First-principles data

Q: What does DFT-PBE give for trigonal TiSi5C6 (space group P3m1)?
A: The volume is 10.9 Å³ per atom.

Q: What does DFT-PBE give for rutile TiO2 ((001) in-plane biaxial strain of +0.75%)?
A: The volume is 10.8 Å³ per atom.
Experiment gives unstrained TiO2 (P42/mnm) a volume of 10.41 Å³/atom (diffraction).

Q: What does MACE-MPA-0 (machine-learned potential) give for trigonal CrMoN2 (space group P-3m1) ((0001) in-plane biaxial strain of +1%)?
A: The volume is 9.4 Å³ per atom.

Q: What does DFT-PBE give for hexagonal Cd3SeTe2 (space group P6_3mc)?
A: The volume is 34.2 Å³ per atom.

Task: estimate the BLYP+U result for trigonal Ce2SnO6 (space group P-3m1).
Answer: volume 13.6 Å³ per atom

Q: What does PBEsol+U give for cubic ordered Zr0.75Ti0.25O2 (space group P-43m)?
A: The volume is 10.7 Å³ per atom.

Task: estimate the DFT-PBEsol result for rhombohedral BiAlO3 (space group R3c).
Answer: volume 11.0 Å³ per atom

Task: estimate the DFT (LDA) result for orthorhombic tridymite (SiO2) (space group C2221) (-1.2% uniaxial strain along [100]).
Answer: volume 13.0 Å³ per atom
Experimentally, unstrained SiO2 (C2221) has a volume of 15.08 Å³/atom (diffraction).

Q: What does PET-OMat-S (machine-learned potential) give for HfSi2 (space group Fddd)?
A: The volume is 16.3 Å³ per atom.
Measurements on HfSi2 (Cmcm) find a volume of 16.23 Å³/atom (diffraction).

Q: What does SevenNet-0+D3(BJ) (machine-learned potential) give for zinc blende AgI?
A: The volume is 34.4 Å³ per atom.
Experimentally, it has a volume of 34.31 Å³/atom (diffraction).

Task: estimate the DFT (LDA) result for tetragonal K5Sr2Sb3 (space group I4/mmm).
Answer: volume 38.4 Å³ per atom

Task: estimate the DFT (LDA) result for Zn4GeSi3As8 (space group P-4).
Answer: volume 21.1 Å³ per atom

Task: estimate the optB88-vdW result for L12 Pt3Sn.
Answer: volume 17.0 Å³ per atom
Experimentally, it has a volume of 16.00 Å³/atom (diffraction).

Task: estimate the DFT-PBEsol result for monoclinic Ga2Al5As7 (space group C2) ((100) in-plane biaxial strain of +3%).
Answer: volume 23.7 Å³ per atom

Q: What does DFT-PBE give for rock salt GaN (space group Fm-3m)?
A: The volume is 9.8 Å³ per atom.
Measurements on GaN (P63mc) find a volume of 11.52 Å³/atom (diffraction).

Task: estimate the PET-OMAD-S (machine-learned potential) result for alpha-Li2O.
Answer: volume 8.0 Å³ per atom
Experiment gives Li2O (Fm-3m) a volume of 8.23 Å³/atom (diffraction).